Computed values

crystal & symmetry & system & method & result & expt. \\
\hline
ZrTa7C8 & I4/mmm & -1.2% biaxial strain in the (001) plane & PBEsol & lattice constant a 4.418 Å; lattice constant c 17.92 Å; density 13.80 g/cm³; mean distance to the nearest neighbour 2.209 Å; shortest distance from Ta to its first shell of neighbours 2.209 Å; longest distance from Ta to its first shell of neighbours 2.255 Å & - \\
yttrium orthoaluminate & Imma, orthorhombic & - & PBEsol & lattice constant a 5.193 Å; lattice constant b 7.409 Å; lattice constant c 5.238 Å; density 5.402 g/cm³; mean distance to the nearest neighbour 1.955 Å; shortest distance from Y to its first shell of neighbours 2.218 Å & YAlO3 (orthorhombic perovskite, Pnma): density 5.35 g/cm³ \\
Fe-Co-Ni compound Fe$_3$CoNi$_2$ & P4/mmm, tetragonal & -1% biaxial strain parallel to (001) & PBE & lattice constant a 2.492 Å; lattice constant c 10.83 Å; density 8.491 g/cm³; mean distance to the nearest neighbour 2.492 Å; shortest distance from Ni to its first shell of neighbours 2.492 Å; longest distance from Ni to its first shell of neighbours 2.522 Å & - \\
In$_5$P$_4$As & I$\bar{4}$m2, tetragonal & - & PBE & lattice constant a 4.249 Å; lattice constant c 29.98 Å; density 4.744 g/cm³; mean distance to the nearest neighbour 2.594 Å; shortest distance from In to its first shell of neighbours 2.587 Å; longest distance from In to its first shell of neighbours 2.651 Å & - \\
GeSi5N8 & Pm & -0.5% biaxial strain in the (010) plane & PBEsol & lattice constant a 7.640 Å; lattice constant b 2.945 Å; lattice constant c 7.663 Å; density 3.608 g/cm³; mean distance to the nearest neighbour 1.737 Å; shortest distance from Si to its first shell of neighbours 1.715 Å & - \\
In4S3Te3 & Cm & - & PBE+D3(BJ) & lattice constant a 19.21 Å; lattice constant b 4.036 Å; lattice constant c 7.039 Å; density 5.757 g/cm³; mean distance to the nearest neighbour 2.621 Å; β of the conventional cell 97.34 ° & - \\
SnSi$_7$Ge$_8$ & Cm, monoclinic & +2.4% biaxial strain parallel to (100) & PBE & lattice constant a 13.20 Å; lattice constant b 4.105 Å; lattice constant c 14.24 Å; density 3.923 g/cm³; mean distance to the nearest neighbour 2.450 Å; shortest distance from Ge to its first shell of neighbours 2.404 Å & - \\
SrPt$_2$As$_2$ (strontium platinum arsenide) & P4/nmm, tetragonal & - & PBEsol & lattice constant a 4.432 Å; lattice constant c 9.971 Å; density 10.64 g/cm³; mean distance to the nearest neighbour 2.675 Å & - \\
SrBaRu2O6 & Fm-3m & at 8 GPa & PBE & lattice constant a 7.889 Å; density 7.076 g/cm³; mean distance to the nearest neighbour 2.136 Å; shortest distance from O to its first shell of neighbours 1.972 Å; longest distance from O to its first shell of neighbours 1.972 Å; change in volume -4.312 % & - \\
Ba$_2$MgCl$_4$I$_2$ & I4/mmm, tetragonal & - & PBEsol & lattice constant a 7.937 Å; lattice constant c 10.35 Å; density 3.538 g/cm³; mean distance to the nearest neighbour 2.671 Å; shortest distance from Mg to its first shell of neighbours 2.399 Å; longest distance from Mg to its first shell of neighbours 2.399 Å & - \\
Sr$_2$PtTeO$_6$ & I4/m, tetragonal & - & PBE & lattice constant a 5.760 Å; lattice constant c 8.371 Å; density 7.103 g/cm³; mean distance to the nearest neighbour 2.186 Å; shortest distance from Sr to its first shell of neighbours 2.624 Å; longest distance from Sr to its first shell of neighbours 2.880 Å & - \\
LaRu3Si2 & P6/mmm & -0.8% biaxial strain in the (0001) plane & PBEsol & lattice constant a 5.580 Å; lattice constant c 3.603 Å; density 8.515 g/cm³; mean distance to the nearest neighbour 2.551 Å; shortest distance from Ru to its first shell of neighbours 2.417 Å; longest distance from Ru to its first shell of neighbours 2.417 Å & unstrained LaRu3Si2 (P6/mmm): a = 5.676, c = 3.558 Å (powder XRD at room temperature) \\